Computed values

| compound | space group | system | experimental value | method | remark | result |
|---|---|---|---|---|---|---|
| C<sub>10</sub>H<sub>6</sub>As<sub>4</sub>O<sub>4</sub> | Fmmm | - | - | DFT (LDA) | doubtful: it includes the strain energy of another functional's geometry | formation enthalpy -0.17 eV atom⁻¹ |
| CsSn<sub>2</sub>Br<sub>5</sub> | I4/mcm | -3% uniaxial strain along [110] | unstrained CsSn2Br5 (I4/mcm): optical gap 3.3 eV (powder, diffuse reflectance) | DFT-HSE06 | - | calculated band-gap energy 3.18 eV |
| double perovskite La2ZnIrO6 | - | - | ordered moment 0.87 μB (monoclinic double perovskite, for Ir, 1.8 K, neutron powder diffraction) | OFR2 | - | D(E) averaged from about 0.4 eV below to about 0.4 eV above E<sub>F</sub> 0.491 states/eV per atom; spin polarization near the Fermi level -34.01 %; highest spin moment of any atom 0.555 μ_B |
| BeHg<sub>2</sub>ZnTe<sub>4</sub> | R3m | - | - | DFT-PBEsol | - | bulk elastic modulus 46 GPa |
| RhSn<sub>2</sub> | Cmce | +1% biaxial strain in the (010) plane | - | DFT-HSE06 | - | D(E) averaged from about 0.4 eV below to about 0.4 eV above E<sub>F</sub> 0.295 states/eV per atom; elastic strain energy 2.588 meV per atom; ⟨σ<sub>∥</sub>⟩ (tension positive) 2.059 GPa |
| La2Rh3Cd | R-3m | - | - | DFT-HSE06 | - | single-crystal elastic constant C33 222.4 GPa; single-crystal elastic constant C44 26.90 GPa; ν<sub>H</sub> 0.349; polycrystalline longitudinal elastic wave velocity v<sub>l</sub> 3.918 km/s; transverse elastic wave velocity in the polycrystal 1.888 km/s; Debye temperature (elastic) 231.9 K |
| SbOCl (antimonyl chloride) | P4/nmm | - | - | rev-vdW-DF2 | - | median optical transition energy E<sub>med</sub> 5.266 eV |
| SrGa2AsPO7 | R3 | - | - | DFT-PBEsol | doubtful | orientationally averaged effective hole mass (harmonic average) 7.658 mₑ |